Calculated properties

| Compound | Space group | Case | Functional | Remark | Result | experiment |
|---|---|---|---|---|---|---|
| GaAgSc | P-6m2, No. 187 | V(Sc)× defect, vs. pure elements, 36 atoms/cell | r²SCAN | - | E_f 2.45 eV | - |
| CuAgF3 | Pnma, No. 62 | - | r²SCAN | doubtful: it relaxed to a cell whose proportions differ from the given one's by over 8% | net magnetization 0.20 Bohr magnetons per atom | - |
| K2CdSiTe4 | - | (100) film, about 13 Å thick (on the ordered crystal's own axes) | LDA | - | ionization potential 5.34 eV | - |
| Zn2SeTe | Cm | - | HSE | - | theoretical largest spacing between adjacent energy levels near the Fermi level 1.918 eV; theoretical energy gap between occupied and unoccupied states 1.918 eV | ZnSe0.5Te0.5 (alloy, F-43m): band gap 2.3 eV |
| Bi2S2Se | Immm, No. 71 | (010) face, slab thickness = 11.1 Å | LAK | - | conduction band minimum below the vacuum level 3.81 eV | - |
| Rh2BaSi9 | P-1, No. 2 | H(i)× defect, vs. pure elements, 48 atoms/cell | PET-OMAD-S (machine-learned potential) | - | E_f 0.51 eV | - |
| zinc-blende aluminum monophosphide | - | - | B3LYP+SOC | - | bulk modulus K 84 GPa | bulk modulus 95 GPa |
| Zn2CuTa | P4mm, No. 99 | (110) face, slab thickness = 5.9 Å | HSE | - | theoretical bandgap 0.00 eV | - |
| Pt2CoRh6 | - | (100) slab, thickness ≈ 11 Å, indices referred to the ordered cell, Ru substituted for the outermost Rh | HISS | - | N(E) within ~0.2 eV of EF 0.432 states/eV per atom; spin polarization near the Fermi level 2.35 %; largest atomic spin magnetic moment 2.633 μ_B | - |
| discandium trisulfide (Sc2S3) | Fddd, No. 70 | (010) face, slab thickness = 10.3 Å | HSE | - | theoretical smallest direct gap 2.187 eV | bulk Sc2S3 (Fddd): band gap 2.8 eV |
| scandium orthoniobate (ScNbO4) | Pnc2, No. 30 | Hf(Nb) defect, sublattice concentration 1/4 | r²SCAN | - | theoretical largest spacing between adjacent energy levels near the Fermi level 3.696 eV; theoretical energy gap between occupied and unoccupied states 0.000 eV | undoped ScNbO4 (monoclinic wolframite-type, P2/c): band gap 4.8 eV (powder, UV-vis diffuse reflectance) |
| Ta5HfC5 | C2/m, No. 12 | B(i)× defect, vs. pure elements, 33 atoms/cell | r²SCAN+SOC | doubtful: it includes the strain energy of another functional's geometry | E_f -1.19 eV | - |